DFT results

| Crystal | Space group | Case | Functional | Remark | Result | experiment |
|---|---|---|---|---|---|---|
| Y5Ni2Bi | I4/mcm | (001) surface, no spin | r²SCAN | - | work function φ 3.76 eV | - |
| ZnBeO2 | Pna2_1 | - | DD-RSH-CAM with spin-orbit coupling | - | offset of the lowest direct gap above the band gap calculated with DD-RSH-CAM 0.00 eV | - |
| L12 MgPt3 | - | - | GGA-PBEsol | - | ΔH_f -0.57 eV atom⁻¹ | formation enthalpy -0.4612 eV/atom (powder, 298 K, solution calorimetry in tin) |
| CaHf2ZrN4 | P21/m | - | r²SCAN | - | ΔH_f -1.87 eV atom⁻¹ | - |
| Sc2GaSi2 | P4/mbm | (110) face | r²SCAN | - | work function φ 3.91 eV | - |
| CaAl2C2 | P-3m1 | - | r²SCAN | - | mean atomic volume 12.9 A^3/atom | - |
| Cu2HgGeSe2S2 | C2 | - | HSE | - | computed bandgap energy 0.75 eV | - |
| Pd5Se2 | C2/c | - | r²SCAN | - | theoretical density 9.97 g/cm3; energy above the lowest-energy combination of other phases 38 meV/atom; cohesive energy 3.85 eV atom⁻¹; total DOS at the Fermi energy 0.52 per eV per atom | - |
| AuTaO4 | P2/c | - | HSE | - | computed E_g (direct) 2.71 eV | - |
| Nb2O5 | Pmmn | (001) surface | band alignment in G0W0 (on r2SCAN's bands) | about 1.7 eV less on a face of like energy | G₀W₀ ionisation potential (IP) 9.57 eV; electron affinity χ of the lowest-energy surface from G_0W_0 5.62 eV | Nb2O5 (phase not stated): ionisation energy 7.79 eV, electron affinity 4.33 eV |
| Ba3Sn2Te6 | R-3c | (0001) face | r²SCAN | - | surface energy per unit area 0.27 J/m2 | - |
| cubic BaMoO3 | - | - | r²SCAN | - | maximum local magnetic moment 0.82 Bohr magnetons; net magnetization 0.00 T; magnitude of the spin polarisation of the Fermi-level density of states 0.00 %; energy change from FM to the most stable non-FM ordering -112 meV per magnetic atom | - |